Calculated properties

HSE06 predicts that SnTaBa2O6 in P4/mmm, #123 (under uniaxial strain of +0.75% in the [110] direction) has a calculated bandgap energy of 0.00 eV.
r2SCAN+D4 predicts that Cd4Hg2S3Se3 in P3m1, #156 has a calculated bandgap energy of 0.42 eV.
HSE06 gives Al2GaIn2As5 in I-4m2, #119 (same cell size and shape as In2GaAl2P5) a calculated bandgap energy of 1.84 eV.
PBEsol predicts that Sc2PSe in C2/m, #12 has a calculated bandgap energy of 0.00 eV.
r2SCAN+D3(BJ) predicts that TiSTe in P-6m2, #187 (at 3 GPa) has a calculated bandgap energy of 0.00 eV.
Experiment gives MgSiP2 (I-42d) a band gap of 2.03 eV (chalcopyrite, 298 K, pseudodirect, E perpendicular to c, photoconductivity). M06-SX gives chalcopyrite MgSiP2 in I-42d, #122 a calculated bandgap energy of 2.00 eV.
LAK gives TaMo in Fd-3m a calculated bandgap energy of 0.00 eV.
WC predicts that TaTiHfN3 in I4mm, #107 has a calculated bandgap energy of 0.00 eV.
In the lab, KTaO3 (Pm-3m) shows a band gap of 3.5 eV (perovskite). BLYP predicts that KTaO3 in Pm-3m has a calculated bandgap energy of 2.10 eV.
In experiments on MgGeO3 (Pbca), the optical gap is 5.68 eV (polycrystal, 295 K, diffuse reflectance). r2SCAN+D3(BJ) gives MgGeO3 ilmenite a calculated bandgap energy of 4.89 eV.
HSE06 gives W2ZrTa3C3 in P3m1, #156 a calculated bandgap energy of 0.00 eV.
Experiment gives unstrained PbS0.5Se0.5 (alloy, Fm-3m) a band gap of 0.33 eV (300 K). HSE06 predicts that Pb2SSe in C2/m, #12 ((001) biaxial strain, ε = -2%) has a calculated bandgap energy of 0.45 eV.
HSE06 predicts that CoCr3 in Pmmm, #47 has a calculated bandgap energy of 0.00 eV.
r²SCAN predicts that InMgRh2 in P4/mmm, #123 has a calculated bandgap energy of 0.00 eV.
Experiment gives Si0.5Ge0.5 (alloy, amorphous) an optical gap of 1.45 eV (film, hydrogenated a-Si,Ge:H, about 50 at.% Ge, glow discharge, Tauc plot). evGW0@r2SCAN gives SiGe in Imm2, #44 ((001) biaxial strain, ε = -2.4%) a calculated bandgap energy of 0.38 eV.
PBEsol+SOC predicts that Pd2PtAu in P4/mmm has a calculated bandgap energy of 0.00 eV.